DFT-r2SCAN gives C incorporated on the N sublattice (C(N)) (next to 6 Y) in Y3AlN4 (R-3m, #166) (1-in-16 replacement) a substitution energy of 4.26 eV.
DFT-PBEsol gives TiCrN2 (P4/mmm, #123) a net magnetization of 0.59 μB per atom.
DFT (LDA) gives Sn3Si5GeC9 (P31m) a hole effective mass (harmonic mean over directions) of 0.498 m_0 and an energy of mixing ΔE_mix (reference states: SnSi2C3 and SnGe2C3, both in space group P3m1) of -0.986 meV per atom.
DFT-PBEsol gives a (010)-oriented surface of dicalcium cuprate (Immm, #71) (slab thickness = 5.7 Å) a WF of 3.77 eV.
r²SCAN+rVV10 predicts that a (11-20)-oriented surface of In2AlSb2As (P3m1, #156) (slab thickness = 4.4 Å) (remark: doubtful: it includes the strain energy of another functional's geometry) has a surface energy γ of 0.52 J/m².
DFT-PBEsol predicts that a (010)-oriented surface of ordered GaAs0.8Sb0.2 (Cm, #8) (slab thickness = 8.1 Å) has a calculated min. direct gap of 1.030 eV.
r²SCAN+D3(BJ) gives ordered Sn0.5Ge0.5SSe (Pm, #6) a formation energy of -0.35 eV per atom.
LAK gives Ta6NbSbN8O8 (P1) (remark: doubtful) a hole effective mass (harmonic mean over directions) of 2.306 m_0.
DFT-r2SCAN gives AuCuSb (Pmm2, #25) a calculated energy gap of 0.00 eV.
PBE+D3(BJ) predicts that a sheet of SnSiS2Te2 (Pm) (1 layer) (remark: doubtful) has a WF of 5.14 eV.
DFT-r2SCAN gives ordered In0.5Al0.25Ga0.25P0.75As0.25 (Cm, #8) an atomic volume of 23.5 Å3/atom.
WC gives ordered Zr0.5Ti0.5O2 (P2/c, #13) a calculated min. direct gap of 2.789 eV. In experiments on Zr0.5Ti0.5O2 (alloy, Pbcn), the band gap is 3.65 eV (diffuse reflectance at room temperature).
DFT (LDA) gives the (11-20) surface of CoAl3 (R-3m) (8.4 Å film) (remark: doubtful: it includes the strain energy of another functional's geometry) a surface energy γ of 1.76 J/m².
PBE+D3 predicts that cubic Rb3Bi has an atomic volume of 46.2 Å3/atom.
WC predicts that NaCu4S3O (P3m1, #156) has a DOS within ~0.4 eV of EF of 0.288 states/eV per atom.
DFT-PBE gives a (110)-oriented surface of hafnon (hafnium(IV) silicate) (slab thickness = 9.4 Å) an average nearest-neighbor distance ⟨dNN⟩ of 1.726 Å, a geometric slab thickness excluding atomic radii of 8.910 Å and a minimum nearest-neighbour distance of 1.631 Å.
DFT-PBEsol predicts that a (110)-oriented surface of NaCl-type lithium iodide (slab thickness = 4.2 Å) has an EA of 2.13 eV. Experimentally, LiI (Fm-3m) has an electron affinity of 1.4 eV.
DFT-PBEsol predicts that a neutral Cr vacancy in Cr3Si (Pm-3n) (32-atom cell) has an average outward movement of the atoms coordinating the defect site of -0.021 Å and a largest displacement magnitude among host-lattice atoms of 0.074 Å.
MACE-MPA-0 (machine-learned potential) predicts that the (001) surface of tetragonal BaO2 (I4/mmm) (10.3 Å film) has a surface energy γ of 0.40 J/m².
optB88-vdW predicts that Nb incorporated on the W sublattice (Nb(W)) in wolframite-type zinc tungsten oxide (1-in-4 replacement) has a calculated widest gap in the density of states around EF of 2.812 eV and a calculated electronic gap between occupied and empty levels of 0.000 eV.
DFT-r2SCAN predicts that Sc2AlIn3N6 (P2/m) has a mean separation ⟨d⟩ between scandium and its 6 closest neighbors of 2.252 Å and a mean separation ⟨d⟩ between aluminum and its 6 closest neighbors of 2.148 Å.
DFT-PBE gives a (100)-oriented surface of ordered TaAs0.5P0.5 (Imm2, #44) (slab thickness = 10.1 Å) a surface energy γ of 2.36 J/m².
PET-MAD-S 1.6 (machine-learned potential) gives RuRhAl2 (P4/mmm, #123) a Debye temperature ΘD from the average sound velocity of 535.7 K.
DFT-PBEsol gives Sr incorporated on the Ba sublattice (Sr(Ba)) in trigonal barium silicide (1-in-9 replacement) a substitution energy of 0.14 eV.
SCAN gives Sn incorporated on the Pb sublattice (Sn(Pb)) in PbSiGe2 (R3m, #160) (1-in-7 replacement) a DOS within ~0.4 eV of EF of 0.128 states/eV per atom.
DFT-PBE predicts that a (11-20)-oriented surface of Ga3NPAs (P3m1, #156) (slab thickness = 3.7 Å) has an EA of 3.43 eV.
DFT-r2SCAN predicts that As incorporated on the Sn sublattice (As(Sn)) (next to 4 Sn) in Sn2Si (Imma, #74) (1-in-20 replacement) has a substitution energy of 0.02 eV.
optB88-vdW gives a neutral P self-interstitial (P(i)) in AlBNP (R3m, #160) (cell size N_atoms = 28) (remark: doubtful: the moment doesn't fit the electron count, so bands are partly filled on this k-mesh) a total magnetic moment per cell of 0.774 μ_B and a max. atomic spin moment ms of 0.234 μ_B.
DFT-PBE predicts that a neutral Zn-on-Pb antisite in ZnPb (Pm-3m) (32-atom cell) has an average outward movement of the atoms coordinating the defect site of -0.422 Å and a largest displacement magnitude among host-lattice atoms of 0.936 Å.
optB88-vdW predicts that a (001)-oriented surface of cubic zirconium(III) nitride (slab thickness = 6.8 Å) (remark: doubtful: it includes the strain energy of another functional's geometry) has a surface energy γ of 1.75 J/m².
RPBE gives rock-salt TiN (Fm-3m) (remark: doubtful: it includes the strain energy of another functional's geometry) a formation energy of -1.53 eV per atom. When TiN (Fm-3m) is measured, the formation enthalpy is -338 kJ/mol (fcc).
DFT-PBEsol gives Si substituting for P (next to 3 Ga and 1 In) in In2GaP3 (P3m1) (8.33% Si) a lattice parameter a of 4.053 Å, a length of lattice vector c of 10.00 Å, a mean distance between the dopant and its 4 nearest neighbours of 2.466 Å and a ΔV_atom/V_atom of 0.443 %.